With TPSS, we obtain for Rb2Na2Pb4SbAs3 (Cm, #8) (+1% isotropic strain within the (001) plane) a computed smallest direct gap of 0.611 eV.

Calculations on CdZnSSe (R3m, #160) (shear strain of +2.25% between the [1-100] and [0001] directions) with hybrid DFT (HSE06) yield a computed smallest direct gap of 1.796 eV. When Cd0.5Zn0.5S0.5Se0.5 (wurtzite, P63mc) is measured, the band gap is 2.45 eV (film, 300 K, optical transmission).

Calculations on ScCsSe2O8 (P-3m1, #164) (in the ScTlSe2O8 lattice) with hybrid DFT (HSE06) yield a computed smallest direct gap of 5.939 eV and a median ħω of optical transitions of 12.28 eV.

With HSE06+D3(BJ), we obtain for ruthenium tetroxide (C2/c, #15) (-3% biaxial strain parallel to (100), zero out-of-plane strain) a computed smallest direct gap of 3.480 eV.

With hybrid DFT (HSE06), we obtain for AgHg2GaTe4 (I-42m) (-2.25% biaxial strain in the (001) plane, other dimensions held) a computed smallest direct gap of 0.686 eV, an elastic strain energy of 10.36 meV per atom and an avg. in-plane stress (+ = tension) of -2.300 GPa.

Calculations on AlGaWO6 (P-31c, #163) with vdW-DF-cx yield a computed smallest direct gap of 2.579 eV.

With DFT (r2SCAN), we obtain for MgCdPbHgSe4 (I-4, #82) (at 6 gigapascals) a computed smallest direct gap of 1.941 eV.

With RS-DDH, we obtain for C18H4Cl4As4S4 (P-1, #2) a computed smallest direct gap of 2.132 eV.

With r²SCANh, we obtain for MgCd3Se2Te2 (P3m1) a computed smallest direct gap of 1.492 eV.

Calculations on C3H9IGe (P21/m) with HSE12 yield a computed smallest direct gap of 5.509 eV.

Calculations on hexagonal WO3 (P6/mmm) with hybrid DFT (HSE06) yield a computed smallest direct gap of 2.506 eV. As measured, WO3 (P21/c) has a smallest direct gap of 3.5 eV (direct optical gap, photoelectrochemical).

With HSEsol, we obtain for Ga2PAs (P3m1, #156) a computed smallest direct gap of 1.554 eV. Measurements on GaP0.5As0.5 (alloy, F-43m) find a smallest direct gap of 2.04 eV (polycrystal, 1e+17 carriers per cm³, 300 K, electroreflectance).

Calculations on Sr2LaNbO6 (C2/m, #12) with evGW@r²SCAN yield a computed smallest direct gap of 5.674 eV.

With evGW0@PBEsol, we obtain for ZnY2SiN4 (I-42m, #121) a computed smallest direct gap of 2.812 eV.

With r²SCAN+rVV10+SOC, we obtain for Pb4Cd2O4BrCl3 (P1) (+0.75% biaxial strain in the (010) plane) a computed smallest direct gap of 2.654 eV.

Calculations on Mg3ZnO4 (Pmmm, #47) (+2% isotropic strain within the (100) plane) with DFT (LDA) yield a computed smallest direct gap of 3.392 eV.